* hexagonal YFeNi4 (P-6m2): r2SCAN maximum magnetic moment on an individual atom 2.96 μB, spontaneous magnetization 0.63 T, abs(P(EF)) 54 %, ferromagnetic stabilization energy relative to the lowest competing magnetic order 42 meV per magnetic atom [measured: YFeNi4 (alloy, P6/mmm): saturation moment per atom = 0.6667 μB (4 K, magnetometry up to 21 kOe)]
* orthorhombic Sr3Ca2Si5 (Cmcm): r2SCAN formation energy from the elements -0.56 eV/atom
* hexagonal CaAg (P6_3/mmc): r2SCAN formation energy from the elements -0.21 eV/atom [measured: CaAg (alpha-TlI type, Cmcm): formation enthalpy = -56 kJ/mol (solution calorimetry)]
* Co4P (P-421c): r2SCAN density 7.97 g/cc, cohesive energy of the solid 4.52 eV/atom, total DOS at the Fermi energy 0.833 per eV per atom
* tetragonal YScH4 (P4/mmm): r2SCAN volume 10.3 Å3/atom
* orthorhombic TbScS3 (Cmcm): r2SCAN volume 20.8 Å3/atom
* Fe3CoGe4 (R3): r2SCAN net spin moment 0.00 μB/atom
* tetragonal Fe5Al8 (I4/mmm): r2SCAN net spin moment 0.71 μB/atom